* MgTaNi2 (P4/mmm), Ti_Ta defect, sublattice concentration 1/8: HSE06 (remark: doubtful: it includes the strain energy of another functional's geometry) substitutional energy -0.61 eV
* LaTaN2O (P21/m): HSE06 cell parameter a 5.863 Å, b 3.917 Å, cell length c 8.122 Å
* CaScSe2 (110) surface (P4/mmm), 11.2 Å slab: PBEsol E_surf 0.43 J m⁻²
* ZrIrAs (10-10) surface (P-62m), 5.7 Å slab: r²SCAN (remark: doubtful: the cells may differ in a second way, such as a distortion that only some of them made, so their differences needn't come from the stated change) DOS within ~0.2 eV of E_F 0.666 states/eV per atom
* Ga8P3As5 (R3m), neutral Va_As defect (site 3 of 5), relative to the pure elements, supercell of 48 atoms: r²SCAN formation energy E_f 3.69 eV
* LaAg2Zn2 (100) surface (I4/mmm), 8.5 Å slab: r²SCAN E_surf 0.95 J m⁻²
* Ag2SiSe3 (010) surface (P21/c), 3.4 Å slab: PET-OMat-S (machine-learned potential) E_surf 0.18 J m⁻²
* SnGe2Si9 (R3): HSE06 calculated largest gap near E_F 0.912 eV, calculated electronic gap between occupied and empty levels 0.912 eV
* Pd14AuBi (P4/mmm), neutral H_i defect, relative to the pure elements, supercell of 32 atoms: PBEsol formation energy E_f -0.36 eV
* Bi2Se2Te (R3m): HSE06+D3 V/N 30.7 Å³/atom; vs experimental value: Bi2Se2Te (R-3m): volume = 29.43 Å³/atom (diffraction)
* Ti4AuZn (P4/mmm), Nb_Ti defect (next to 8 Ti and 4 Zn), sublattice concentration 1/16: N12 substitutional energy 0.49 eV
* Nb9Pd25Ge2 (Cm), pair in the close arrangement: optB88-vdW (remark: doubtful: it includes the strain energy of another functional's geometry) pairwise interaction energy ΔE_int (positive = repulsive) 0.993 eV
* RbTlIn2I2Cl2 (P2/m): r²SCAN VRH shear modulus G 5.57 GPa, aggregate Young's modulus Y (VRH) 15.00 GPa, highest Γ-point phonon frequency of the simulation cell 104.2 cm-1, ν (Hill average) 0.346, polycrystalline longitudinal sound velocity 2.337 km/s, polycrystalline shear wave velocity 1.133 km/s
* Ti2MoMn3 (P4/mmm): PBEsol DOS within ~0.2 eV of E_F 0.667 states/eV per atom, spin polarisation near the Fermi level -22.53 %, VRH shear modulus G 93.76 GPa, aggregate Young's modulus Y (VRH) 246.8 GPa, elastic constant C11 418.8 GPa, elastic constant C12 132.4 GPa
* NbMo3S7Se (Pm), neutral Mo_i defect, 24-atom supercell: BEEF-vdW (remark: doubtful: the cells may differ in a second way, such as a distortion that only some of them made, so their differences needn't come from the stated change) DOS within ~0.4 eV of E_F 0.257 states/eV per atom
* Ba2MnReO6 (I4/mmm), neutral Va_Ba defect, 30-atom supercell: HSEsol total magnetization of the cell 14 μB, largest atomic spin magnetic moment 4.227 μB